Simulation summary

Formula & Space group & Case & Functional & Remark & Result & lab value \\
\hline
MoFe$_2$Al & I4/mmm, tetragonal & - & LAK & doubtful: it relaxed to a cell whose proportions differ from the given one's by over 8% & density of states within about 0.4 eV of the Fermi level 0.498 states/eV per atom; largest spin moment on one atom 2.866 μB & - \\
hcp aluminum & P6$_3$/mmc, hexagonal & - & GGA-PBE & - & density of states within about 0.2 eV of the Fermi level 0.424 states/eV per atom; mean Fermi velocity 14.66 10⁵ m/s; shear modulus (Hill average) 22.94 GPa; Young's modulus (Hill average) 62.53 GPa; elastic constant C11 119.0 GPa; elastic constant C12 56.87 GPa & Al (Fm-3m): Young's modulus = 70 GPa (bulk); Al (fcc, Fm-3m): shear modulus = 27 GPa \\
pyrite-type SnO2 & Pa-3 & - & MS2 & - & calculated smallest direct gap 0.955 eV & SnO2 (rutile, P42/mnm): band gap = 3.54 eV (298 K, direct) \\
Ni$_2$CoIn$_3$ & Cmmm, orthorhombic & - & PET-OMat-S (machine-learned potential) & - & energy of formation -0.10 eV per atom & - \\
lithium niobate-type TiFeO$_3$ & - & - & GGA-PBE & doubtful: it includes the strain energy of another functional's geometry & energy relative to the R-3 structure 33.60 meV/atom & - \\
hafnium mononitride & P6$_3$mc, hexagonal & - & PET-OMAD-S (machine-learned potential) & - & volume 14.3 Å³ per atom & HfN (Fm-3m): volume = 11.53 Å³/atom (diffraction) \\
carbon & Fd$\bar{3}$m, cubic & -3% (001) biaxial strain, out-of-plane dimension fixed & LDA (VWN) & - & calculated smallest direct gap 5.460 eV & unstrained C (diamond, Fd-3m): smallest direct gap = 7.3 eV \\
Mg3CdS4 & P-6m2 & - & HSE06@PBE & - & calculated smallest direct gap 2.974 eV & - \\
Mn$_3$PtO & P$\bar{4}$m2, tetragonal & uniaxial strain ∥ [110]: +1.6%, transverse dimensions constant & r²SCAN & - & mean distance to the nearest neighbour 2.195 Å; shortest distance from Mn to its first shell of neighbours 2.013 Å; longest distance from Mn to its first shell of neighbours 2.115 Å & - \\
tetragonal thallium indium ditelluride & I4/mcm, tetragonal & - & GGA-PBE & - & mean electron mass 0.18 electron masses & - \\
Ge$_2$PbC$_3$ & - & nanosheet, +2.4% equibiaxial in-plane strain & GGA-PBEsol & - & mean distance to the nearest neighbour 1.964 Å; height between the outermost atoms 7.526 Å; shortest distance from C to its first shell of neighbours 1.810 Å; longest distance from C to its first shell of neighbours 2.000 Å & - \\
Fe3AlGe & Pm-3m & - & GGA-PBE & - & net moment 1.17 μB per atom & - \\
Hf2SrBaO6 & Fm-3m, #225 & - & GGA-PBEsol & - & volume 14.1 Å³ per atom & - \\
In3GaSe3S & - & sheet & GGA-PBEsol & - & calculated band gap 1.56 eV & - \\
SnWO$_5$ & Pm, monoclinic & - & GGA-PBE & - & energy of formation -1.81 eV per atom & - \\
MoCrO$_6$ & Pm, monoclinic & - & PBE+D3(BJ) & - & energy of formation -1.77 eV per atom & - \\
NbWMo5 & Fmm2 & +1.6% uniaxial strain along [001] & MS2 & - & density of states within about 0.2 eV of the Fermi level 0.502 states/eV per atom & - \\
TiSiC$_2$ & R3m, rhombohedral & - & GGA-PBE & - & calculated smallest direct gap 1.381 eV & - \\
InH3 & R-3c & on the lattice of RuH3 & GGA-PBE & - & mean distance to the nearest neighbour 1.737 Å; mean distance from the In site to its 6 nearest neighbours 1.916 Å & - \\
AlCoPtNi & Pmmm & +2% uniaxial strain along [001], other dimensions held & GGA-PBE & - & net moment 0.47 μB per atom & - \\
D022 titanium trialuminide & - & -3% equibiaxial strain in (001) & GGA-PBEsol & doubtful & energy relative to the unstrained cell 26.83 meV/atom & - \\
PbPS$_3$ & - & nanosheet, +4% equibiaxial in-plane strain & GGA-PBE & - & electron affinity 4.50 eV & - \\
lithium fluoride & - & uniaxial strain ∥ [001]: -0.5% & r²SCAN & - & calculated band gap 10.07 eV & unstrained LiF (Fm-3m): band gap = 14.2 eV \\
SnSi & Pmma & - & GGA-PBE & without LO-TO splitting & top optical phonon 387 cm⁻¹ & - \\